{"compound": "A15 PtCr3", "space_group": "Pm-3n", "method": "AM05", "density of states within about 0.2 eV of the Fermi level [states/eV per atom]": 1.414}
{"compound": "tetragonal ordered Zn0.2Hg0.8Se0.4Te0.6", "space_group": "I-4m2", "method": "PBEsol", "volume [Å³/atom]": 31.0}
{"compound": "monoclinic C6H5N3OS", "space_group": "P2_1", "system": "at 4 GPa", "method": "rVV10", "volume [Å³/atom]": 8.9, "experiment": "C6H5N3OS (P21) at ambient pressure: volume 10.86 Å³/atom (diffraction)"}
{"compound": "trigonal Y4Sc3BN8", "space_group": "P3m1", "method": "r2SCAN-L", "remark": "doubtful: the gap is so narrow that the bands may be crossed or inverted", "calculated smallest direct gap [eV]": 0.544}
{"compound": "tetragonal ordered Si0.125Ge0.875", "space_group": "P-4m2", "system": "at 4.5 GPa", "method": "PET-OMat-S (machine-learned potential)", "volume [Å³/atom]": 21.9}
{"compound": "BeHg3S4", "space_group": "P-43m", "method": "LDA", "mean electron mass [m_e]": 0.07}
{"compound": "rhombohedral Co17La2", "space_group": "R-3m", "method": "PBEsol", "elastic constant C13 [GPa]": 111.0, "elastic constant C33 [GPa]": 273.0, "elastic constant C44 [GPa]": 70.52, "largest spin moment on one atom [μB]": 1.683, "Poisson's ratio (Hill average)": 0.309, "longitudinal speed of sound in a polycrystal [km/s]": 5.447}
{"compound": "tetragonal Co2CaSi2", "space_group": "I4/mmm", "method": "HISS+SOC", "density of states within about 0.2 eV of the Fermi level [states/eV per atom]": 0.199}
{"compound": "ZnAc2O4", "space_group": "I4/mmm", "system": "+1% biaxial strain in the (001) plane", "method": "PBEsol", "volume [Å³/atom]": 14.8}
{"compound": "FePt2Ga", "space_group": "I4/mmm", "system": "+2% uniaxial strain along [001]", "method": "OFR2", "calculated band gap [eV]": 0.00}
{"compound": "C3H6N6O5", "space_group": "P21/c", "method": "MACE-MPA-0+D3(BJ) (machine-learned potential)", "volume [Å³/atom]": 10.5, "experiment": "volume 9.64 Å³/atom (173 K, diffraction)"}
{"compound": "trigonal Ga3B2SbN3As3", "space_group": "P31m", "method": "LDA", "density of states within about 0.4 eV of the Fermi level [states/eV per atom]": 0.214}
{"compound": "monoclinic AlZnMg2", "space_group": "P2_1/m", "system": "P21/m order with 0% unlike pairs", "method": "PBEsol", "density of states within about 0.4 eV of the Fermi level [states/eV per atom]": 0.365, "energy relative to the Amm2 order [meV/atom]": 9.864}
{"compound": "Ag5BiO5", "space_group": "C2/m", "system": "+1.6% biaxial strain in the (001) plane", "method": "mBEEF", "density of states within about 0.4 eV of the Fermi level [states/eV per atom]": 0.356}
{"compound": "trigonal IrMgCsCl6", "space_group": "P312", "method": "PBEsol", "elastic Debye temperature [K]": 168.4}
{"compound": "orthorhombic SnTi3", "method": "OFR2", "volume [Å³/atom]": 17.5}
{"compound": "CrMoO6", "space_group": "P4/mmm", "system": "at 2.5 GPa", "method": "PBEsol", "density of states within about 0.2 eV of the Fermi level [states/eV per atom]": 0.479}
{"compound": "rhombohedral Ni9Y2Mg", "space_group": "R3m", "system": "+1.5% biaxial strain in the (10-10) plane, other dimensions held", "method": "SevenNet-0 (machine-learned potential)", "energy relative to the unstrained cell [meV/atom]": 5.831, "mean in-plane stress, positive in tension [GPa]": 4.323}
{"compound": "In2TeSe", "space_group": "P-6m2", "method": "PET-OMat-S+D3(BJ) (machine-learned potential)", "elastic constant C44 [GPa]": 7.51, "Poisson's ratio (Hill average)": 0.299}
{"compound": "tetragonal AlPd8", "space_group": "I4/mmm", "method": "r2SCAN", "lattice constant a [Å]": 8.279, "lattice constant c [Å]": 3.875, "density [g/cm³]": 10.98, "mean distance to the nearest neighbour [Å]": 2.718}
{"compound": "Zn2InSb2", "space_group": "I4/mmm", "system": "+2.4% biaxial strain in the (110) plane, other dimensions held", "method": "vdW-DF-cx", "density of states within about 0.2 eV of the Fermi level [states/eV per atom]": 0.337, "energy relative to the unstrained cell [meV/atom]": 5.607, "mean in-plane stress, positive in tension [GPa]": 1.462}
{"compound": "La8Zn6AlTl", "space_group": "Fmm2", "method": "PBEsol", "density of states within about 0.4 eV of the Fermi level [states/eV per atom]": 1.153}
{"compound": "MnSe", "space_group": "P-3m1", "system": "+1% biaxial strain in the (0001) plane", "method": "r2SCAN", "calculated smallest direct gap [eV]": 1.866, "experiment": "MnSe (F-43m): band gap 3.4 eV (film)"}
{"compound": "Ga6AlAsSb6", "space_group": "R3m", "method": "PBEsol", "density of states within about 0.4 eV of the Fermi level [states/eV per atom]": 0.056}
{"compound": "L10 FeNi", "space_group": "P4/mmm", "method": "PBEsol+DMFT", "largest lasting moment of a d shell in the paramagnet [μB]": 2.070, "largest instantaneous moment of a d shell [μB]": 2.497}
{"compound": "tetragonal HgSn4SeTe4", "space_group": "I4mm", "system": "+3% shear strain between [110] and [001]", "method": "HSE06", "density of states within about 0.2 eV of the Fermi level [states/eV per atom]": 0.221}
{"compound": "orthorhombic Al5Ru3Ti", "space_group": "Imm2", "method": "TASK", "density of states within about 0.2 eV of the Fermi level [states/eV per atom]": 0.370}
{"compound": "orthorhombic PdK2Se2", "space_group": "Cmc2_1", "method": "HSE06", "remark": "doubtful", "reflectance at 589 nm [%]": 20.93, "extinction coefficient at 589 nm": 0.000}
{"compound": "triclinic C4H5F3O3", "space_group": "P-1", "system": "at 6 GPa", "method": "HSE06+D3", "calculated band gap [eV]": 6.68}
{"compound": "triclinic C6H14F2N2O10Sn2", "space_group": "P-1", "system": "at 3 GPa", "method": "HSE06", "remark": "doubtful", "mean electron mass [m_e]": 1.68}
{"compound": "tetragonal Ni4Pt3Co", "space_group": "P4/mmm", "method": "r2SCAN", "volume [Å³/atom]": 12.6}
{"compound": "triclinic C4H12Br6O4Ta2", "space_group": "P-1", "system": "-4.5% biaxial strain in the (001) plane", "method": "rVV10", "hole mass (harmonic mean over directions) [m_e]": 2.068, "energy relative to the unstrained cell [meV/atom]": 7.246, "mean in-plane stress, positive in tension [GPa]": -1.994}